Computed values

With HSE06@PBE, we obtain for a (11-20) slab of In3P2As [P3m1, No. 156] (8.4 Å thick layer) a calculated minimum direct band gap of 1.701 eV.
Calculations on a neutral O monovacancy in NbOI2 [P1, No. 1] (32-atom supercell) with PBE+D3(BJ) yield a calculated highest occupied to lowest unoccupied eigenvalue gap of 0.000 eV.
With DFT (PBEsol), we obtain for a neutral N monovacancy in NbTa2N3 [R32, No. 155] (24-atom cell, chemical potentials of the pure elements) (remark: doubtful: it includes the strain energy of another functional's geometry) a defect formation energy of 5.01 eV.
Calculations on a (10-10) slab of epsilon-TaN [P-62m, No. 189] (7.5 Å thick layer) with revPBE yield a WF of 4.21 eV. Experimentally, TaN (phase not stated) has a work function of 4.3 eV (film, approximate, gate metal).
With DFT (PBE), we obtain for a (0001) slab of SnMn3 [P63/mmc, No. 194] (6.4 Å thick layer) a WF of 4.04 eV.
With r2SCAN meta-GGA, we obtain for Co substituting for Ru in marcasite-type RuP2 [Pnnm] (25% Co) a net spin magnetic moment per cell of 1 Bohr magnetons and a maximum atom-resolved spin moment of 0.745 Bohr magnetons.
Calculations on a neutral Ga vacancy (site 1 of 2) in Ga2AlAs3 [P21] (24-atom cell) with r2SCAN meta-GGA yield a mean outward relaxation of the nearest neighbours around the defect of -0.104 Å and a greatest distance moved by any host atom of 0.175 Å.
With PBE0, we obtain for WSeS [P-6m2, No. 187] a calculated widest gap in the density of states around E_F of 1.728 eV and a calculated highest occupied to lowest unoccupied eigenvalue gap of 1.728 eV. Experimentally, WSeS (P3m1) has an optical gap of 1.9 eV (film, 1 layer, 0 K, photoluminescence).
With PBE+D3(BJ), we obtain for Ga6AsP4N [P1, No. 1] (remark: doubtful: the gap is so narrow that the bands may be crossed or inverted) a calculated band gap of 0.11 eV.
Calculations on a neutral Ge monovacancy (site 5 of 7) in Ge7C [P3m1, No. 156] (32-atom simulation cell, Ge-rich chemical potentials) with DFT (PBEsol) yield a defect formation energy of 1.66 eV.
Calculations on a Br atom occupying a S lattice site in NaCl-type ScS (substituted fraction x = 1/16) with MACE-MPA-0 (machine-learned potential) yield an energy of substitution of 2.03 eV.
With DFT (PBEsol), we obtain for a neutral O monovacancy (next to 2 Ge and 2 Mg) in MgGeO3 [R32, No. 155] (40-atom cell, chemical potentials of the pure elements) a defect formation energy of 5.37 eV.
With r2SCAN meta-GGA, we obtain for a (010) slab of Te2GeO6 [P21/c, No. 14] (6.9 Å thick layer) (remark: doubtful: it includes the strain energy of another functional's geometry) a surface energy of 0.65 J/m².
Calculations on a Rb atom occupying a Ba lattice site (site 2 of 2) in SnHf2Ba3O9 [P4/mmm, No. 123] (substituted fraction x = 1/6) with PW91 (remark: doubtful) yield a net spin magnetic moment per cell of 0.120 Bohr magnetons and a maximum atom-resolved spin moment of 0.009 Bohr magnetons.
With DFT (PBE), we obtain for a Zn atom occupying a Sc lattice site in Al2InScO6 [R3, No. 146] (substituted fraction x = 1/4) a net spin magnetic moment per cell of 1 Bohr magnetons and a maximum atom-resolved spin moment of 0.108 Bohr magnetons.
With DFT (PBE), we obtain for CrSi2 [P6422, No. 181] a length of lattice vector a of 4.406 Å and a c-axis lattice parameter of 6.362 Å. Experimentally, CrSi2 (P6422) has a = 4.42, c = 6.35 Å (C40).
Calculations on a sheet of alpha-Bi2Se3 (1 layer thick) with HSE06 hybrid DFT yield a CBM depth below vacuum of 4.85 eV.
With HSE06 hybrid DFT, we obtain for wurtzite BN a calculated band gap of 6.57 eV. Measurements on BN (hexagonal, P63/mmc) find a band gap of 5.9 eV (direct).
With DFT (PBE), we obtain for a (0001) film of BiLi3 (thickness of about 8 Å, with substitution of the outermost Li by Na) (remark: doubtful: the gap is so narrow that the bands may be crossed or inverted) a calculated band gap of 0.10 eV.
Calculations on HgCuNaI4 [P222, No. 16] with DFT (PBEsol) yield an electron band mass of 0.42 m_0.
With r2SCAN meta-GGA, we obtain for Pb2Sb3AsO12 [P312, No. 149] (remark: doubtful: it includes the strain energy of another functional's geometry) an E_form of -1.56 eV atom⁻¹.
Calculations on a neutral Co-on-Ni antisite in CoNiSi4 [P4/mmm] (24-atom cell) with DFT (PBE) yield a D(E) averaged from about 0.4 eV below to about 0.4 eV above E_F of 0.235 states/eV per atom.
With DFT (PBEsol), we obtain for LiNa2N3O6 [Imm2, No. 44] (remark: doubtful) a hole conductivity effective mass (directional harmonic mean) of 4.369 m_0.
With DFT (PBE), we obtain for a Cd atom occupying a Li lattice site in ZnLiSb [Pmmn, No. 59] (doped at 1 in 8, biaxially strained by +0.5% in the (100) plane) a D(E) averaged from about 0.4 eV below to about 0.4 eV above E_F of 0.150 states/eV per atom.